Computed values

1. zinc-blende CdS: DFT-r2SCAN (remark: without LO-TO splitting) highest phonon wavenumber at q = 0 (without LO–TO splitting) 228 1/cm [experiment: CdS (F-43m): highest zone-centre phonon 246 cm⁻¹ (film, 4.1 nm, 100 K, in situ resonant Raman)]
2. CaO (space group Cmcm): DFT-PBEsol (remark: without LO-TO splitting) highest phonon wavenumber at q = 0 (without LO–TO splitting) 484 1/cm [experiment: CaO (Fm-3m): highest zone-centre phonon 295 cm⁻¹ (infrared dielectric response)]